Calculated properties

Calculations on CaMgPH (R-3m, No. 166) with SOGGA11 yield an enthalpy of formation of -0.8 eV/atom. Calculations on YGe (P2₁/m, No. 11) with r2SCAN+SOC yield a density of states within about 0.4 eV of the Fermi energy of 0.468 states/eV per atom. Calculations on Ga₃TeSe₂ (Cm, No. 8) (-1% isotropic strain within the (001) plane) with rVV10 yield an E_strain of 1.134 meV atom⁻¹ and a mean in-plane stress σ∥ (positive = tensile) of -0.674 GPa. Calculations on TiAl3-type Pd3In (I4/mmm) (+2% biaxial strain in the (110) plane, other dimensions held) with HSE06 yield a computed electronic band gap of 0.0 eV. With PBEsol, we obtain for Rb₂MnCl₄Br₂ (I4/mmm, No. 139) a magnetic moment per atom of 0.3 μB/atom. Calculations on Ta₂NbWGe₂Si₆ (I4mm, No. 107) with HSEsol yield a computed electronic band gap of 0.0 eV. With r2SCAN, we obtain for BaSe₃ (barium triselenide) (P-42₁m, No. 113) an enthalpy of formation of -1.2 eV/atom. With PET-OMat-S (machine-learned potential), we obtain for Hf₂WAu (P4/mmm, No. 123) an enthalpy of formation of -0.3 eV/atom. With r2SCAN+rVV10, we obtain for BN (P-6m2) (remark: without LO-TO splitting) a highest optical phonon frequency at Γ of 1375 cm^-1. As measured, BN (hexagonal, AA' stacking, P63/mmc) has a highest zone-centre phonon of 1367 cm⁻¹ (infrared spectroscopy). Calculations on Ge5SSe2Te2 (R3m) with HISS (remark: doubtful: it relaxed to a cell whose proportions differ from the given one's by over 8%) yield a computed minimum direct band gap of 1.213 eV. With PBEsol, we obtain for YNiGa2 (R-3m) (on the lattice of YNiSi2) a density of states within about 0.2 eV of the Fermi energy of 0.446 states/eV per atom, a ⟨vF⟩ of 5.154 10⁵ m/s, an intraband plasma frequency ωp (isotropic average) of 4.765 eV, an in-plane Drude plasma frequency of 5.447 eV, a bare c-axis plasma frequency ωp,c of 2.963 eV and a ρ0λ averaged over transport directions of 13.20 10⁻¹⁶ Ω m². With PET-OMAD-S (machine-learned potential), we obtain for BeCu₂GeS₄ (I-42m, No. 121) a second-order elastic constant C44 of 58.06 GPa, a ν_VRH of 0.295, a speed of sound (longitudinal, polycrystalline) of 5.833 km/s, an aggregate shear-wave velocity VS of 3.144 km/s and a Debye temperature from elastic constants of 407.9 K. Calculations on ordered Mg₀.₇₅Zn₀.₂₅O (C2/m, No. 12) (pressure: 6 GPa) with rigid-ion Morse (force field) yield a V/N of 9 A^3/atom. Calculations on PdCu₂ (C2/m, No. 12) with SOGGA yield a V/N of 12 A^3/atom. With PET-MAD-S 1.6 (machine-learned potential), we obtain for CaNbP (P4/nmm, No. 129) a shear modulus (VRH average) of 40.27 GPa, a Young's modulus E in the Hill approximation of 105.4 GPa, a second-order elastic constant C11 of 138.9 GPa, a second-order elastic constant C12 of 125.4 GPa, a second-order elastic constant C13 of 45.91 GPa and a second-order elastic constant C33 of 134.3 GPa. Calculations on Li₇O₂I₃ (I4/mmm, No. 139) with PET-OMat-S (machine-learned potential) (remark: without LO-TO splitting) yield a highest optical phonon frequency at Γ of 588 cm^-1.